According to r²SCAN with HSE06 band edges, the point defect Y_Al in Al7BN8 in #8 (chemically ordered alloy, 4b site, 4 N neighbors, mean bond length 1.90 Å) has a zero-phonon line for electron capture in charge state +2 of 3.84 eV, a Franck–Condon shift for electron capture at charge +2 of 3.12 eV, a mean phonon energy Eph for capture of an electron by the +2 charge state of 40 meV, a lower bound on the Huang–Rhys factor S for electron capture in charge state +2 of 77.3 and a classical nonradiative multiphonon (NMP) barrier for electron capture in charge state +2 of 0.04 eV.

At the HSE06 on r²SCAN geometries level, an O atom (bonded to 1 Ga and 3 Zn; 3.18 Å from the defect) at an O vacancy holding one H (charge +1; as H on metal; the missing O was bonded to 1 Ga and 3 Zn; nearest metals Ga at 1.7 Å, Zn at 2.1 Å, Zn at 2.4 Å, Zn at 2.8 Å and Zn at 3.3 Å) in amorphous In-Ga-Zn oxide (In:Ga:Zn = 1:3:6) (remark: such values missed their lab check; a learned potential made the glass) shows a ¹⁷O QCC (C_Q) of -3.28 MHz.

At the r²SCAN on HSE06 geometries level, the point defect W_Hf in monoclinic hafnium oxide in #14 (charge 0, spin 1, about C1 symmetry, nucleus: O with 1 W at 2.02 Å and 2 Hf at 2.06 to 2.15 Å, 2.02 Å from the atom with the most spin) shows a ¹⁷O quadrupole coupling constant of -2.15 MHz and a Voronoi spin population of the atom of 0.059 electrons.

According to hybrid DFT (HSE06), a-HfO2/a-SiO2 interface with a nearby oxygen vacancy (distance from interface 1 into the amorphous HfO2: 1.2 Å) (remark: one site in one model; a metastable level; a nearby site is lower; a lower state of another sort isn't counted; a lower structure may be missing; this method missed its lab check) has an ε(+2/+1) − E_VBM, a-HfO2 of 3.97 eV.

According to rev-vdW-DF2 on r²SCAN+rVV10 geometries, lone cobalt adatom on suspended monolayer 1H-MoTe2 with one oxygen dopant replacing an Te atom of the upper face (remark: the same calculation in r2SCAN+rVV10 missed its lab check) has a binding strength at the deepest site, measured from the isolated atom (positive if bound) of 3.28 eV, a saddle-point energy for permeation relative to the free atom of -2.21 eV, a lowest-energy-site energy with respect to an adatom on the pristine monolayer of -0.92 eV and an energy change from an adatom on the pristine sheet to the transition state for crossing the sheet of 0.15 eV.

At the r²SCAN+rVV10 level, the reaction Si* + F* + Hhfac(g) → Si(hfac)* + HF(g) at a top Si atom (originally bonded to 3 O and 1 F) on a-SiO2 surface, F surface density 4.1 nm⁻² (surface unit cell of 1.45 nm²) (remark: not checked against measurements; one patch of a glass that a learned potential made) shows an energy of reaction for ligand uptake of 0.74 eV.

At the r²SCAN + Boltzmann transport with a constant mean free path level, Lu7Te in #63 (crystal structure from r²SCAN, cell edges a, b, c in order of increasing length) (remark: not checked against measurements; a lower, magnetic state may exist) shows a transverse orbital magnetoresistance ratio averaged over three axes for field times mean free path of 100 T nm of 1.7 %, a transverse orbital magnetoresistance ratio averaged over three axes for field times mean free path of 1000 T nm of 55 %, an orbital LMR at B × MFP = 100 T nm (mean of three axes) of 0.51 % and an orbital LMR at B × MFP = 1000 T nm (mean of three axes) of 8.4 %.

At the DFT (r2SCAN) level, an H atom (of a hydroxyl; nearest O at 0.970 and 2.42 Å; its O has In at 2.16 Å (which has 6 O), In at 2.45 Å (6 O)) at interstitial H (charge +1; as a hydroxyl; nearest metals In at 2.5 Å, In at 2.7 Å, Ga at 3.0 Å, In at 3.2 Å and In at 3.3 Å) in a-InGaZnO (In:Ga:Zn = 1:4:1) (remark: such values missed their lab check, which had only other elements; a learned potential made the glass) shows a ²H QCC (C_Q) of 0.289 MHz and a ηQ of 0.08.

At the LAK level, La on Al's site in a stack of amorphous Al2O3 between TiN(001) electrodes (8.5 Å from the electrode's outer plane at interface 1, in the amorphous Al2O3, at a site bonded to 4 O, 8.6×10¹³ per cm²) (remark: one site in one model; includes another atom's leaving its site) shows a charge state at the electrode Fermi level of 0.00 e, a Bader electron transfer from the defect to the electrode of -0.02 and a charge state of the La atom by Bader charge partitioning of 2.19 e.

At the r²SCAN + dilute-defect thermodynamics level, the point defect Vac_Al in PdAl in #198 (remark: not checked against measurements) shows an effective defect formation energy in the stoichiometric compound at low temperature of 1.81 eV.

At the detailed balance with unit sticking on r²SCAN+rVV10//rev-vdW-DF2 level, ScBr3(ads) on the mixed Sc–Si termination of ScSi(010) (unit cell edges c < a < b) (remark: the same calculation in rev-vdW-DF2 missed its lab check on binding energies; the program warned about an electronic state) shows a log10 of the desorption rate constant in s⁻¹ at 200 °C of -27.0, a log10 of the desorption rate constant in s⁻¹ at 300 °C of -19.2 and a log10 of the desorption rate constant in s⁻¹ at 400 °C of -13.8.

According to HSE06 on r²SCAN geometries, an O atom (of a hydroxyl; neighbours Zn at 2.12 Å (which has 4 O), In at 2.29 Å (5 O), In at 2.60 Å (6 O); H at 0.986 Å; 0.99 Å from the defect) at interstitial H (charge +1; as a hydroxyl; nearest metals Zn at 2.6 Å, Zn at 2.6 Å, In at 2.8 Å, In at 2.9 Å and Ga at 3.2 Å) in low-density non-crystalline InGaZnO4 (mass density 5.24 g/cm³) (remark: such values missed their lab check; a learned potential made the glass) has a ¹⁷O QCC (C_Q) of -5.05 MHz and a ηQ of 0.44.

Measurements on Ta2Co (I4/mcm) find a = 6.116, c = 4.969 Å (diffraction). At the DFT (r2SCAN) level, Ta2Co in I4/mcm shows an a of 6.080 Å and a unit-cell parameter c of 4.966 Å.

According to RPBE//r²SCAN+rVV10, initially bare W(110), after adsorbing 1.2 O per nm² (0.85 nm² cell) (remark: r2SCAN+rVV10 missed its lab check on level shifts) has a work function of 4.65 eV and a shift in work function (ΔΦ) caused by the surface modification of 0.01 eV.

According to rev-vdW-DF2, the dissociation step Mo(CO)4(ad) → Mo(CO)3(ad) + CO(ad) on β-Mo2N(001) with mixed Mo/N termination (remark: the saddle has no imaginary mode on a rigid slab) has a Mo-C bond length in the transition state (breaking bond) of 2.63 Å, a Bader charge on the adsorbate in the transition state (net) of -2.25 e and an E_ZPE(TS) − E_ZPE(IS) of -0.02 eV.

According to PBEsol + Boltzmann transport with a constant mean free path, Ba3Cd2Sb4 in #12 (r2SCAN-relaxed structure, b < c < a) (remark: not checked against measurements; without dispersion, so weakly bound layers or chains may lie too far apart) has a transverse orbital magnetoresistance ratio averaged over three axes for field times mean free path of 100 T nm of 5.7 %, a transverse orbital magnetoresistance ratio averaged over three axes for field times mean free path of 1000 T nm of 160 %, an orbital LMR at B × MFP = 100 T nm (mean of three axes) of 3.4 % and an orbital LMR at B × MFP = 1000 T nm (mean of three axes) of 46 %.

According to r²SCAN + transition-state theory, V_O in amorphous In-Zn-O (In:Zn = 1:1 at. ratio) (model 1 (162 atoms/cell)) (remark: a learned potential made the glass; not checked against measurements; corrected for the glass's own relaxation) has a log10 D (cm²/s) at 100 °C, q = +2 of -15.4, a log10 D (cm²/s) at 200 °C, q = +2 of -12.6, a log10 D (cm²/s) at 300 °C, q = +2 of -10.8 and a log10 D (cm²/s) at 400 °C, q = +2 of -9.5.

At the hybrid DFT (HSE06) level, Sc_Mo point defect in suspended monolayer 2H-MoS2 (remark: the spin is unsure; may be a broken-symmetry spin state; such sites, shapes and spins missed their lab check) shows a total spin moment, charge state +1 of 0.0 Bohr magnetons.

At the r²SCAN-D4//ωB97X-D3(BJ) level, the gas-phase dissociative ionization e⁻ + BEtCl → BCl⁺ + C2H5 + 2 e⁻ (remark: not checked against measurements) shows a thermodynamic threshold energy at 0 K of 12.36 eV.

According to ωB97X-V, the product complex of the gas-phase ligand exchange MoOF4 + Al(CH3)2Cl → MoOClF3 + Al(CH3)2F (singlet) has an interatomic distance R(Mo-F) for the bond cleaved during the reaction of 2.21 Å, a Mayer bond order (MBO) of the Mo–F bond cleaved during the reaction of 0.32, an interatomic distance R(Al-Cl) for the bond cleaved during the reaction of 3.68 Å, a Mayer bond order (MBO) of the Al–Cl bond cleaved during the reaction of 0.00, a distance between the Mo and Cl atoms that become bonded in the reaction of 2.26 Å and a Mayer bond order for the molybdenum–chlorine bond established in the course of the reaction of 1.20.

According to LAK on r²SCAN geometries, an In atom (bonded to 5 O; 3.37 Å from the defect) at interstitial H (charge -1; as H on metal; nearest metals Ga at 1.5 Å, Ga at 2.6 Å, Ga at 2.9 Å, In at 2.9 Å and In at 3.3 Å) in a-In-Ga-O (cation ratio In:Ga = 2:1) (remark: such values missed their lab check, which had only other elements; a learned potential made the glass; usually not the lowest form at this charge; includes a lasting rearrangement of the glass; the sign means little, as η is near 1) has a C_Q (e²qQ/h) of ¹¹⁵In of -138 MHz.

At the HSE06 + a hydrogenic model with r²SCAN's band mass level, the point defect P_Te in α-arsenic telluride (Wyckoff letter i, multiplicity 4, bonded to 3 As, mean bond length 2.80 Å) (remark: spin-orbit coupling matters here, and is left out; not converged with the cell's size; this method missed its lab check) shows an E(0/-1) - E_VBM of 0.00 eV and an E_CBM - E(0/-1) of 0.76 eV.

According to DD-r²SCAN, the point defect Ge_Si in 3C-silicon carbide (lowest-energy structure taken separately for each charge) (remark: not checked against measurements) has a triply degenerate eigenvalue of the elastic dipole tensor (q = 0, > 0 for dilatation of the crystal) of 4.3 eV.

According to CCSD(T)//ωB97X-D3(BJ), the gas-phase dissociative electron attachment e⁻ + Te(iPr)F → TeF + iPr⁻ (remark: not checked against measurements) has a thermodynamic threshold energy at 0 K of 2.41 eV.

According to hybrid DFT (HSE06), interstitial H near the SiO2/Si0.75Ge0.25(001) interface, with the Si0.75Ge0.25 strained to Si (distance to interface 2 = 2.0 Å, in a-SiO2, CN(O) = 1 at q = +1, CN(H) = 1 at q = -1) (remark: one site in one model; shallow levels aren't counted; the defect moves or rebonds away from this site; its depth differs with its charge) has an equilibrium trap charge state with the Fermi level at Ev of Si0.75Ge0.25 of 1 e and a stable charge state for the Fermi level at the Si0.75Ge0.25 conduction band minimum of -1 e.

According to PBEsol on r²SCAN geometries, vacancy-mediated migration of Ti in nickel monoaluminide in #221 (substitutional on the Al site, paired with V_Al) (remark: not checked against measurements) has an Eb(solute–vacancy), with Eb > 0 for attraction of 0.14 eV.

At the r²SCAN+rVV10 with PBEsol's Born charges and ε∞ level, a rutile TiO2 supercell of 8 formula units containing 1 titanium vacancy and 2 W substituting for Ti (lowest arrangement found, stress-free, space group C2/m, the ideal rutile cell's axes a ≤ b, single domain at 0 K and fixed strain) (remark: this method missed its lab check; a very soft mode makes the permittivity uncertain along one axis; its symmetry isn't settled; undoped rutile TiO2 comes out much too soft) shows a lower bound on the mean static permittivity of 73, a lower bound on the static permittivity along a of 89, a lower bound on the static permittivity along b of 89 and a static dielectric constant along c of 43.2.

According to r²SCAN+rVV10, a freestanding Hf0.5Zr0.5O2 membrane with (001) faces and 6 cation layers, derived from the polar oIII polymorph (Pca2_1) (polar axis c, Hf and Zr in alternate planes, with 2 × (F⁻ added on the positive face and O replaced by F on the negative face) per 26 Å² cell, faces named by its polarization as cut) (remark: not checked against measurements; the film left that phase as it relaxed, and what it became depends on the search) has an avg. bond length (cation layer no. 1 from the +P surface) of 2.084 Å, an avg. bond length (cation layer no. 2 from the +P surface) of 2.133 Å, an avg. bond length (cation layer no. 3 from the +P surface) of 2.133 Å, an avg. bond length (cation layer no. 4 from the +P surface) of 2.133 Å, an avg. bond length (cation layer no. 5 from the +P surface) of 2.133 Å and an avg. bond length (cation layer no. 6 from the +P surface) of 2.084 Å.

At the CCSD(T)//ωB97X-D3(BJ) level, the gas-phase dissociative ionization e⁻ + GeMe2(vinyl) → GeMe(vinyl) + CH3⁺ + 2 e⁻ (remark: not checked against measurements) shows a thermodynamic threshold energy at 0 K of 11.81 eV.

According to ωB97M-V//ωB97X-D3(BJ), the process CCl3O(g) + e⁻ → COCl2(g) + Cl⁺(g) + 2e⁻ (parent molecule: trichloromethoxy radical) (remark: not checked against measurements) has a thermodynamic threshold energy at 0 K of 12.35 eV.

According to optB88-vdW//rev-vdW-DF2, cyclo[CCHCHCHCH]* → CHCHCHCHC* on Mo(321) (remark: not checked against measurements) has an energy of reaction with all species adsorbed separately of -0.32 eV.

According to PBE0-D3(BJ) on r²SCAN+rVV10 geometries, the reaction B-O + NH3 → B-NH2 + H-O of one molecule with one B-O bond in borosilicate glass with four B to 15 Si (modelled as Si30B8O72) (at one 1.36 Å bond picked as typical, with the attacked B bonded to 3 O, and the leaving O to 1 B and 1 Si at an angle of 143° to the bond) (remark: the glass is a bond-switching model) has a calculated Γ-point band gap of the cell before the molecule is introduced of 8.25 eV, a calculated HOMO–LUMO gap of the reactant-complex cell at Γ of 7.88 eV, a calculated band gap Eg at Γ for the transition structure of 7.50 eV and a calculated zone-center band gap of the reacted supercell of 7.42 eV.